{"compound": "orthorhombic Sc₃CAs", "space_group": "Cmcm", "method": "r2SCAN meta-GGA", "V/N [Å³/atom]": 17}
{"compound": "monoclinic Nb₄CuNiAl₆", "space_group": "P2/m", "method": "PET-OMat-S (machine-learned potential)", "V/N [Å³/atom]": 15}
{"compound": "tetragonal Sc₅CN₄", "space_group": "I4/m", "method": "PET-OMAD-S (machine-learned potential)", "V/N [Å³/atom]": 11}
{"compound": "orthorhombic BaSr₃Mg₂S₄Br₄", "space_group": "Amm2", "method": "r2SCAN meta-GGA", "V/N [Å³/atom]": 28}
{"compound": "RhNi4", "space_group": "I4/mmm", "method": "GGA-PBEsol", "V/N [Å³/atom]": 11}
{"compound": "monoclinic Cs₂Cu₂Cd₂Se₃S", "space_group": "Cm", "method": "GGA-PBEsol", "V/N [Å³/atom]": 28}
{"compound": "rhombohedral BaThSb₂", "space_group": "R3̄m", "method": "MACE-MPA-0 (machine-learned potential)", "V/N [Å³/atom]": 38}
{"compound": "BaMgBi2O5", "space_group": "Immm", "method": "MACE-MPA-0 (machine-learned potential)", "V/N [Å³/atom]": 16}
{"compound": "CsCl-type NpTe", "method": "rVV10", "V/N [Å³/atom]": 28}
{"compound": "NaLi2Rh3S6", "space_group": "R-3", "method": "r2SCAN meta-GGA", "V/N [Å³/atom]": 17}
{"compound": "orthorhombic Y₇Pd₂S₂", "space_group": "Imm2", "method": "GGA-PBEsol", "V/N [Å³/atom]": 23}
{"compound": "tetragonal Mg₃HfNi₄", "space_group": "P4/mmm", "method": "GGA-PBEsol", "V/N [Å³/atom]": 14}
{"compound": "VWIr2", "space_group": "Imma", "method": "BEEF-vdW", "V/N [Å³/atom]": 15}
{"compound": "Sc2Ru6B", "space_group": "Fm-3m", "method": "GGA-PBEsol", "V/N [Å³/atom]": 14}
{"compound": "monoclinic GaI₂", "space_group": "C2", "method": "GGA-PBEsol", "V/N [Å³/atom]": 39, "observed": "GaI2 (R3c): volume = 39.97 Å³/atom (diffraction)"}
{"compound": "orthorhombic GaAlS₃", "space_group": "Cmc2₁", "method": "PET-OMat-S+D3(BJ) (machine-learned potential)", "V/N [Å³/atom]": 19}
{"compound": "orthorhombic Pd₅Ag", "space_group": "Cmmm", "method": "PET-OMat-S (machine-learned potential)", "V/N [Å³/atom]": 16}
{"compound": "cubic CdHg₃S₄", "space_group": "Pm3̄m", "method": "r2SCAN meta-GGA", "V/N [Å³/atom]": 21}
{"compound": "Lu2CAt2", "space_group": "P-3m1", "method": "rev-vdW-DF2", "V/N [Å³/atom]": 26}
{"compound": "hexagonal Sc₃Rh₂In₃", "space_group": "P6̄2m", "method": "r2SCAN meta-GGA", "V/N [Å³/atom]": 20}
{"compound": "orthorhombic Hg₃S₂Se", "space_group": "Cmc2₁", "method": "r2SCAN meta-GGA", "V/N [Å³/atom]": 27}
{"compound": "hexagonal CsRbY₂Se₄", "space_group": "P6̄m2", "method": "HSE06 hybrid DFT", "V/N [Å³/atom]": 32}
{"compound": "Ba2MgAl2As4", "space_group": "C2/m", "method": "r2SCAN+rVV10", "V/N [Å³/atom]": 25}
{"compound": "cubic NaBa₂O₆At", "space_group": "Fm3̄m", "method": "PET-MAD-S 1.6+D3(BJ) (machine-learned potential)", "V/N [Å³/atom]": 15}